First-principles data

1. Ca₂Ti₂SnO₈ [C2/m]: DFT-PBEsol calculated minimum direct band gap 3.192 eV
2. Ba3In2O6 [I4/mmm], +1.5% uniaxial strain along [100], other dimensions held: optB88-vdW calculated minimum direct band gap 1.337 eV
3. C₁₈H₁₀I₂N₂ [P2₁/c]: SCAN calculated minimum direct band gap 2.342 eV
4. InAlAs₂ [P3m1]: WC calculated minimum direct band gap 0.401 eV
5. Nb₂SbO₇F [Cmmm]: DFT-PBEsol calculated minimum direct band gap 2.049 eV
6. AgZnPS₂O₂ [C2]: DFT-HSE06 calculated minimum direct band gap 4.218 eV, reciprocal of the direction-averaged inverse hole effective mass 0.950 m_0
7. LiAgHgSiS4 [Pc], on the lattice of LiAgHgSiSe4: DFT-r2SCAN calculated minimum direct band gap 1.299 eV
8. half-Heusler TiPtGe [F-43m], -1.2% biaxial strain in the (110) plane: DFT-HSE06 calculated minimum direct band gap 2.526 eV, reciprocal of the direction-averaged inverse hole effective mass 0.657 m_0, strain-induced change in total energy 4.935 meV/atom, mean in-plane stress σ∥ (positive = tensile) -3.875 GPa
9. coesite (silicon dioxide) [C2/c], -1% biaxial strain in the (100) plane: GW (G0W0@r²SCAN) calculated minimum direct band gap 9.354 eV, median energy of optical transitions 17.16 eV [experiment: unstrained SiO2 (P42/mnm): optical gap 8.75 eV (single crystal, 290 K, optical absorption threshold)]
10. ScNbO4 [Cmmm], +1.6% uniaxial strain along [100], other dimensions held: DSH calculated minimum direct band gap 4.361 eV [experiment: unstrained ScNbO4 (monoclinic wolframite-type, P2/c): band gap 4.8 eV (powder, UV-vis diffuse reflectance)]
11. AgPS [Pnma], +4.5% shear strain between [010] and [100]: DFT-HSE06 calculated minimum direct band gap 1.057 eV, strain-induced change in total energy 0.831 meV/atom, shear component of the stress tensor 0.271 GPa
12. Sr2LuInTe4 [P2/m]: HSE12s calculated minimum direct band gap 0.909 eV, median energy of optical transitions 4.496 eV
13. C₄H₂N₂O₄ [P2₁/c], at 6 GPa: HSE06+D3(BJ) calculated minimum direct band gap 3.578 eV
14. HfS3 [Cmcm], +2% biaxial strain in the (010) plane, other dimensions held: rev-vdW-DF2 calculated minimum direct band gap 0.997 eV [experiment: HfS3 (monoclinic ZrSe3-type, P21/m): smallest direct gap 2.3 eV (nanostructure, UV-vis-NIR absorption)]
15. B₆As₅Sb [Cm], +1% biaxial strain in the (001) plane: DFT-r2SCAN calculated minimum direct band gap 1.228 eV
16. SnSi₃O₈ [Cmmm]: QSGW calculated minimum direct band gap 7.098 eV